the ZnSnBiAs(112̄6) surface (R3m, rhombohedral) was studied in RPBE, where its surface formation energy equals 0.22 J/m^2.

A dilute Hg solute in HfTa5C5 (C2/m) was studied in DFT (r2SCAN), where its Hg solution energy E_sol equals 4.24 eV, its Hg solution enthalpy at saturation equals 4.24 eV and its misfit volume of Hg equals 5.9 Å3.

Mn5Al (P-3m1) was studied in DFT (r2SCAN), where its largest atom-resolved magnetic moment equals 3.75 Bohr magnetons, its magnetization equals 0.48 T, its spin polarization ratio at the Fermi energy (absolute value) equals 8 % and its energy advantage of parallel spin alignment over the best alternative arrangement equals -173 meV per magnetic atom.

Ca₇PbZr₈(BO₃)₁₆ (R3̄, rhombohedral) was studied in PBE0, of the electrons alone, at long wavelengths, where its refractive index n equals 1.788 and its double refraction equals 0.119.

Within r²SCAN+rVV10, the (01-12) surface of Ag4Sn3Se8 (R-3m) is found to have a surface formation energy of 0.42 J/m^2.

Y₈Si₁₁ (Imm2, orthorhombic) was studied in DFT (r2SCAN), where its theoretical density equals 4.35 g/cm³, its decomposition energy (negative if stable) equals 4 meV atom⁻¹, its crystal binding energy relative to isolated atoms equals 5.22 eV atom⁻¹ and its density of states at the Fermi level equals 0.38 per eV per atom.

La₂Al₂Ge (Cmcm, orthorhombic) was studied in r²SCAN+rVV10, where its volume equals 25.6 Å3/atom.

full-Heusler Mn₂VSi was studied in DFT (r2SCAN), where its theoretical density equals 7.03 g/cm³, its decomposition energy (negative if stable) equals -22 meV atom⁻¹, its crystal binding energy relative to isolated atoms equals 4.35 eV atom⁻¹ and its density of states at the Fermi level equals 0.44 per eV per atom.

CdGa₂SnAs₄ (I4̄2m, tetragonal) was studied in DFT (PBEsol), where its bulk modulus equals 61 GPa.

Within r²SCAN+U, double perovskite CaMnTi₂O₆ (P4₂mc, tetragonal) is found to have a bulk modulus of 186 GPa.

Experimentally, NaPO3 (P21/c) has a density of 2.5 g/cm³ (Kurrol's salt, monoclinic, single crystal, pycnometry or flotation). Within r²SCAN+rVV10, Kurrol's salt (sodium metaphosphate) (P2₁/c, monoclinic) is found to have a theoretical density of 2.68 g/cm³, a decomposition energy (negative if stable) of 12 meV atom⁻¹ and a crystal binding energy relative to isolated atoms of 5.07 eV atom⁻¹.

Within r²SCAN+U, MnW₇Si₁₆O₄₈ (C2, monoclinic) is found to have a calculated energy band gap of 1.17 eV.

Al in dilute solid solution in ordered TiGe₀.₅Si₁.₅ (Pmmn, orthorhombic) was studied in DFT (r2SCAN), where its Al solution energy E_sol equals -0.22 eV, its Al solution enthalpy at saturation equals -0.03 eV and its misfit volume of Al equals 1.8 Å3.

Within DFT (r2SCAN), Ti5VIr6 (Immm) is found to have a theoretical density of 13.56 g/cm³, a decomposition energy (negative if stable) of -19 meV atom⁻¹, a crystal binding energy relative to isolated atoms of 6.81 eV atom⁻¹ and a density of states at the Fermi level of 0.42 per eV per atom.

Within DFT (r2SCAN), Nb3GaC (Cmcm) is found to have a theoretical density of 8.04 g/cm³, a decomposition energy (negative if stable) of -26 meV atom⁻¹, a crystal binding energy relative to isolated atoms of 6.52 eV atom⁻¹ and a density of states at the Fermi level of 0.45 per eV per atom.

Within the study of doping limits (r²SCAN+rVV10, against HSE06's band edges), Cu₂InGaTe₄ (I4̄, tetragonal) is found to have an n-type doping limit below the conduction band minimum of 0.59 eV, a Fermi-level limit for hole doping, measured upward from the top of the valence band of -0.34 eV and a lower of the n-type and p-type doping limits of -0.34 eV.

Within r²SCAN+rVV10, La₂SnSe (I4₁/amd, tetragonal) is found to have a magnetic moment per atom of 0.00 Bohr magnetons per atom.

Cd₂ZnS₃ (Imm2, orthorhombic) was studied in hybrid DFT (HSE06), where its calculated energy band gap equals 2.41 eV.

Within r²SCAN+rVV10, FeNbSe₃ (P2₁/m, monoclinic) is found to have a volume of 22.0 Å3/atom.

the HfPd(111) surface (Cmcm, orthorhombic) was studied in DFT (r2SCAN), where its E_vac − EF equals 4.09 eV.

Within DFT (r2SCAN), a neutral zinc vacancy defect in Mg₂ZnS₃ (Cc, monoclinic) (Zn-rich) is found to have an energy of formation of 4.98 eV.

Tl₂Zr₃Te₆ (C2/m, monoclinic) was studied in r²SCAN+rVV10, where its magnetic moment per atom equals 0.00 Bohr magnetons per atom.

A dilute Ir solute in Zr15IrSi16 (C2) was studied in DFT (r2SCAN) (remark: with the Ir on Si), where its dopant heat of solution ΔH_sol equals -0.87 eV, its dissolution energy per dopant atom at saturation equals 0.77 eV, its volume change per dopant atom equals 6.6 Å3 and its dopant–vacancy binding energy equals -0.50 eV.

Within HSE06 with spin-orbit coupling where it matters, at 300 K, Pb3Mg2O8 (P63mc) is found to have an electron density-of-states effective mass (HSE06) of 0.27 m_0.

Within DFT (r2SCAN), the (100) surface of PrInO3 (Pnma) is found to have a surface formation energy of 1.26 J/m^2.

The (210) surface of La2MgNi2 (P4/mbm) (no spin) was studied in DFT (r2SCAN), where its E_vac − EF equals 3.28 eV.

Experiment gives UNi2Ge2 (I4/mmm) a volume of 15.96 Å³/atom (diffraction). Within r²SCAN+rVV10, UNi₂Ge₂ (I4/mmm, tetragonal) is found to have a volume of 15.9 Å3/atom.

the Ti₄O(100) surface (Pmmm, orthorhombic) was studied in DFT (r2SCAN), where its CO adsorption energy (r2SCAN) equals -4.034 eV.

MgRu₂Sb (Fm3̄m, cubic) was studied in RPA on RPBE's orbitals, for r²SCAN+rVV10's lowest face, where its surface energy in the random phase approximation equals 1.88 J/m^2.

Within r²SCAN+U, thallium hexafluoroantimonate (R3̄m, rhombohedral) is found to have a formation enthalpy of -2.48 eV atom⁻¹.

Within r²SCAN with the RPA's correction, a neutral Pd vacancy in L12 Pd3Sn (Pm-3m) is found to have a RPA-corrected palladium vacancy formation energy of 1.61 eV.

Sn₃SbAs₂ (P3̄m1, trigonal) was studied in r²SCAN+rVV10, where its bulk modulus equals 69 GPa.